Calculated properties

At the HSEsol level, a (010)-oriented surface of Au$_{3}$O$_{4}$ (P2$_{1}$/c, No. 14) (film thickness 13.6 Å) shows a calculated band gap E$_{g}$ of 0.0 eV.
At the HSE06 hybrid DFT level, the (010) surface of Cs2SnZn2Te4 (C2/m) (9.0 Å film) shows an avg. NN distance r$_{NN}$ of 2.898 Å, a slab thickness d between the centres of the outermost atoms of 7.270 Å and a shortest interatomic distance d$_{min}$ of 2.507 Å.
According to optB88-vdW, a (110)-oriented surface of KAuC$_{2}$ (P4/mmm, No. 123) (film thickness 6.0 Å) has a valence band maximum below the vacuum level of 5.2 eV.
According to DFT-LDA, a Ta dopant on a Ni site (TaNi) (14-fold site) in Ti$_{3}$Ni$_{4}$ (R$\bar{3}$, No. 148) (site fraction 1/16) has a ΔE$_{sub}$ of 1.2 eV.
According to HSE12, Pb3ZnSSe3 (Amm2) has a volume per atom of 28 A^3/atom.
According to HSE12, Y5IrZn4 (P4/mmm) has a N(E) within ~0.2 eV of E$_{F}$ of 0.544 states/eV per atom.
At the optB86b-vdW level, N substituting for Se in Ni3In2Se2 (R-3m) (1 in 8) (remark: doubtful: it includes the strain energy of another functional's geometry) shows a ΔE$_{sub}$ of 1.4 eV.
At the HISS level, a neutral vacancy on the Ge sublattice (VGe) in Zr$_{4}$Co$_{7}$Ge$_{6}$ (Im$\bar{3}$m, No. 229) (cell size N$_{atoms}$ = 34) shows a N(E) within ~0.4 eV of E$_{F}$ of 0.272 states/eV per atom.
According to SOGGA, Cu substituting for Cd (site 3 of 4) in Cd4HgZnSe6 (P3m1) (1 in 16) (remark: doubtful: the moment doesn't fit the electron count, so bands are partly filled on this k-mesh) has a total spin magnetic moment of the cell of 0.559 μB and a maximum local spin moment of 0.134 μB.
According to r2SCAN meta-GGA, a Sn dopant on an In site (SnIn) in Sr$_{8}$MgIn$_{2}$ (Immm, No. 71) (site fraction 1/6) has a lattice parameter a of 5.723 Å, a unit-cell edge length b of 9.719 Å, a c-axis length of 16.50 Å, an average nearest-neighbor distance at the 10-coordinate dopant site of 3.673 Å and a relative change in mean atomic volume of -0.479 %.
At the DFT (PBEsol) level, a (110)-oriented surface of NpSb$_{2}$ (Cmce, No. 64) (film thickness 8.6 Å) shows a net magnetic moment μ of 1.4 μB/atom.
At the DFT-LDA level, a Fe dopant on a Co site (FeCo) (site 4 of 5) in Co$_{5}$Pt$_{7}$ (Cm, No. 8) (site fraction 1/15) (remark: doubtful: it includes the strain energy of another functional's geometry) shows a ΔE$_{sub}$ of -0.2 eV.
According to N12, a (100) film of Ta$_{2}$WMo$_{6}$ (thickness ≈ 12 Å, indices referred to the ordered cell, Nb substituted for the outermost Mo) has an electron work function of 3.3 eV.
At the rev-vdW-DF2 level, ordered NpOI$_{0.75}$Br$_{0.25}$ (I4mm, No. 107) shows a volume per atom of 23 A^3/atom.
According to TM, a (110) film of CsH$_{2}$N (film thickness ~10 Å, plane indexed on the ordered lattice) has a valence band maximum below the vacuum level of 2.7 eV.
According to N12-SX, Ba$_{7}$F$_{12}$Cl$_{2}$ (P$\bar{6}$, No. 174) has a calculated largest spacing between adjacent energy levels near the Fermi level of 7.715 eV and a calculated energy gap between occupied and unoccupied states of 7.715 eV.
According to HSE06 hybrid DFT, Pd$_{7}$Cu$_{2}$ (P$\bar{3}$1m, No. 162) has a formation energy from the elements of -0.1 eV/atom.
At the SCAN+rVV10 level, a (11$\bar{2}$0)-oriented surface of Pb$_{3}$CdS$_{2}$Se$_{2}$ (R$\bar{3}$m, No. 166) (film thickness 10.4 Å) shows a valence band maximum below the vacuum level of 5.0 eV.
At the HSE06 hybrid DFT level, Ta substituting for Sr (next to 6 Ba and 8 Sr) in Ba3Sr4 (I4/mmm) (1 in 20) shows a N(E) within ~0.4 eV of E$_{F}$ of 1.232 states/eV per atom.
At the HSE06 hybrid DFT level, a (10$\bar{1}$0)-oriented surface of AuIn (P6$_{3}$/mmc, No. 194) (film thickness 11.2 Å) (remark: doubtful: it includes the strain energy of another functional's geometry) shows a surface formation energy of 0.6 J m⁻².
At the r2SCAN meta-GGA level, Y$_{2}$RhSi$_{2}$ (P4/mbm, No. 127) shows a N(E) within ~0.2 eV of E$_{F}$ of 0.475 states/eV per atom.
According to HISS, ZrNi$_{5}$Al$_{4}$ (P4/mmm, No. 123) has a N(E) within ~0.2 eV of E$_{F}$ of 0.426 states/eV per atom.
According to DFT (PBEsol), ScCu$_{3}$Ag$_{2}$ (R3m, No. 160) has a volume per atom of 15 A^3/atom.
At the DFT-LDA level, a neutral vacancy on the Pd sublattice (VPd) in Ba$_{2}$Pd$_{3}$In (R$\bar{3}$m, No. 166) (relative to the pure elements, supercell of 24 atoms) (remark: doubtful: it includes the strain energy of another functional's geometry) shows a ΔE$_{f}$ of 1.3 eV.
At the DFT (PBEsol) level, neutral antisite Te on the Zn sublattice (TeZn) (next to 1 S, 1 Se and 2 Te) in ordered ZnS$_{0.125}$Se$_{0.125}$Te$_{0.75}$ (Pmm2, No. 25) (relative to the pure elements, supercell of 32 atoms) shows a ΔE$_{f}$ of 2.7 eV.
According to r2SCAN+rVV10, a (001)-oriented surface of La$_{3}$Co (Pnma, No. 62) (film thickness 16.2 Å) has a N(E) within ~0.2 eV of E$_{F}$ of 1.113 states/eV per atom.
At the r2SCAN meta-GGA level, SrMoO$_{4}$ (I4$_{1}$/amd, No. 141) shows a volume per atom of 17 A^3/atom. Experiment gives SrMoO4 (I41/a) a volume of 14.59 Å³/atom (diffraction).
According to HSE06 hybrid DFT, a neutral vacancy on the Cl sublattice (VCl) in CsClF$_{2}$ (Pnnm, No. 58) (relative to the pure elements, supercell of 32 atoms) (remark: doubtful: it includes the strain energy of another functional's geometry) has a ΔE$_{f}$ of 2.4 eV.
At the r2SCAN meta-GGA level, a neutral Se vacancy (next to 3 In) in a sheet of InSe2 (24-atom cell) (remark: doubtful) shows an electron work function of 6.2 eV.
At the DFT (PBEsol) level, a neutral vacancy on the Ti sublattice (VTi) (next to 4 Ge and 6 Si) in Ti$_{3}$TaGe$_{2}$Si$_{6}$ (C222, No. 21) (cell size N$_{atoms}$ = 48) shows a N(E) within ~0.4 eV of E$_{F}$ of 0.310 states/eV per atom.
At the DFT (PBEsol) level, neutral antisite Hg on the Ti sublattice (HgTi) in TiHg$_{2}$Cd (P4/mmm, No. 123) (cell size N$_{atoms}$ = 32) shows a N(E) within ~0.4 eV of E$_{F}$ of 0.726 states/eV per atom, a spin polarisation of the electronic states near the Fermi level of -1.94 %, a total spin magnetic moment of the cell of 3.554 μB and a maximum local spin moment of 0.926 μB.
At the r2SCAN meta-GGA level, Sc$_{6}$NiZn$_{5}$ (Cmmm, No. 65) shows a formation energy from the elements of -0.4 eV/atom.